Simulation summary

## HfZrIr2Co2In2 (space group P-4m2)
HSE06 results
net magnetic moment: 0.25 μB per atom

## tetragonal Cr2Co3Cu (space group P4/mmm)
r²SCAN results
net magnetic moment: 0.45 μB per atom

## CoNi2Pd3 (space group R32)
OFR2 results
net magnetic moment: 0.73 μB per atom

## Sr2HfNiO6 (space group P4/mmm), -0.75% biaxial strain in the (110) plane
HSE06 results
net magnetic moment: 0.00 μB per atom

## SrMnCl4 (space group P2/m)
r²SCAN results
net magnetic moment: 0.83 μB per atom

## CuTa2O6 (space group P42/mnm)
PBE0 results
net magnetic moment: 0.11 μB per atom

## tetragonal CaMn2P2 (space group I4/mmm), spins alternating (100) planes
PBEsol results
net magnetic moment: 0.00 μB per atom

## orthorhombic V3Rh3Co2 (space group Immm), at 8 GPa
PBEsol results
net magnetic moment: 0.07 μB per atom

## Co6Cu2FeNi (space group Amm2), on the lattice of Co6Pd2FeNi
r²SCAN results
net magnetic moment: 1.46 μB per atom

## tetragonal VRuCoGa (space group P4mm)
r²SCAN results
net magnetic moment: 0.30 μB per atom
observed: VRuCoGa (alloy, Pm-3m): saturation moment per atom = 0.21 μB (5 K, VSM magnetisation isotherm up to 40 kOe)

## tetragonal iron mononitride (space group I4/mmm)
HSE03 results
net magnetic moment: 0.00 μB per atom

## tetragonal MnPd3Zn4 (space group P4/mmm), +2% biaxial strain in the (001) plane
TASK results
net magnetic moment: 0.49 μB per atom

## tetragonal MgMnSe2 (space group P-4m2)
AM05 results
net magnetic moment: 1.25 μB per atom

## hexagonal Cr4Al2SiC (space group P-6m2), at 6 GPa
r²SCAN results
net magnetic moment: 0.64 μB per atom

## tetragonal FeCoPt4Ni4 (space group P4mm)
rMS-RPBEl results
net magnetic moment: 0.96 μB per atom

## orthorhombic Rh3Ni5 (space group Cmmm)
TM results
net magnetic moment: 0.73 μB per atom

## orthorhombic Fe5Pt6Ni (space group Cmmm)
WC results
net magnetic moment: 1.50 μB per atom

## triclinic CuMnO2 (space group P-1)
PBEsol+SOC results
net magnetic moment: 0.00 μB per atom

## Mg7MnO8 (space group P4/mmm)
LDA+U results
net magnetic moment: 0.31 μB per atom

## tetragonal CoPtPdCu (space group P4mm), spins up-up-down
rev-vdW-DF2 results
net magnetic moment: 0.23 μB per atom

## monoclinic C4H14I2CoN2O6 (space group P2_1/c)
WC results
net magnetic moment: 0.10 μB per atom

## tetragonal Fe6Co2PdNi (space group P4mm)
r²SCAN results
net magnetic moment: 2.23 μB per atom

## tetragonal Cs2VBr4I2 (space group I4/mmm)
vdW-DF-C09 results
remark: doubtful: the cells may be in different spin or electronic states, so their differences needn't come from the stated change
net magnetic moment: 0.11 μB per atom

## orthorhombic Sc3HfCo4 (space group Pmmm), spins ferromagnetic
r²SCAN results
net magnetic moment: 0.20 μB per atom

## monoclinic Ni7Cu2 (space group C2/m), on the lattice of Pd7Cu2
AM05 results
net magnetic moment: 0.48 μB per atom

## cubic MnIn12 (space group Im-3)
PBEsol results
net magnetic moment: 0.26 μB per atom

## rhombohedral KFeF6 (space group R-3), on the lattice of KOsF6
vdW-DF-cx results
net magnetic moment: 0.38 μB per atom

## orthorhombic iron platinum (space group Pmma)
r²SCAN results
net magnetic moment: 0.00 μB per atom
observed: FePt (L1_0, P4/mmm): saturation moment per atom = 1.7 μB (approximate value, magnetometry)

## MnS (space group R-3m), on the lattice of MnSe
r2SCAN+rVV10 results
net magnetic moment: 0.00 μB per atom

## tetragonal Li2PbCrO4 (space group I-42m)
PBEsol results
net magnetic moment: 0.25 μB per atom

## tetragonal Fe4Co2PdNi (space group P4mm), at 6 GPa
LDA (VWN) results
net magnetic moment: 1.86 μB per atom

## CuS2O7 (space group P-1), at 3 GPa
PBEsol results
net magnetic moment: 0.10 μB per atom